First-principles data

PdPtAu (P4/nmm) by r²SCAN -> volume 15.9 Å³ per atom
Zr3O3N2 (P-1) by r²SCAN -> volume 14.3 Å³ per atom
Ca7Ag16PtTe16 (C2/m) by HSEsol -> volume 26.2 Å³ per atom
Sc2MoSi2 (Immm) by r²SCAN -> volume 17.3 Å³ per atom
Th4HfGe3 (I4/mcm) by GGA-PBEsol -> volume 24.0 Å³ per atom
thallium metaniobate (P21/c) by r2SCAN+rVV10 -> volume 15.0 Å³ per atom
CsRbIn2Te4 (I-4) by HSE06+D3 -> volume 39.2 Å³ per atom
3R-gallium monoselenide by HSE06+D3 -> volume 23.7 Å³ per atom [observed: GaSe (P63/mmc): volume 24.24 Å³/atom (diffraction)]
Sr2CaFeSi4O12 (C2) by r²SCAN -> volume 12.4 Å³ per atom
Sr3WN4 (P-421c) by r2SCAN+rVV10 -> volume 17.1 Å³ per atom
NaTi6B10Sb2 (P-3m1) by r2SCAN+rVV10 -> volume 11.0 Å³ per atom
Sr8Ni11Rh (P-3m1) by r2SCAN+rVV10 -> volume 25.0 Å³ per atom
LBGO stillwellite (P31) by r²SCAN -> volume 12.2 Å³ per atom [observed: volume 12.23 Å³/atom (diffraction)]
lutetium disilicate (P21/c) by r²SCAN -> volume 12.4 Å³ per atom [observed: Lu2Si2O7 (C2/m): volume 12.51 Å³/atom (293 K, diffraction)]
Cd3AsI3 (Cmc21) by r2SCAN+rVV10 -> volume 36.8 Å³ per atom
NaNb3N4 (P63/mmc) by r²SCAN -> volume 11.3 Å³ per atom
Si4Te5Se3 (I-4) by r²SCAN -> volume 61.6 Å³ per atom
Ca2Lu2O5 (R-3m) by HSE06 -> volume 13.8 Å³ per atom
PtTi11O24 (Cm) by r²SCAN -> volume 12.0 Å³ per atom
CsSi3BP4 (P21/m) by vdW-DF-cx -> volume 20.7 Å³ per atom
Hf2BiH (P4/nmm) by r2SCAN+rVV10 -> volume 19.8 Å³ per atom
TlReTcO8 (P-1) by r2SCAN+rVV10 -> volume 16.4 Å³ per atom
CsKWS4 (Pnma) by HSE06+D3 -> volume 28.9 Å³ per atom
Si3C3H4 (C2221) by r²SCAN -> volume 10.2 Å³ per atom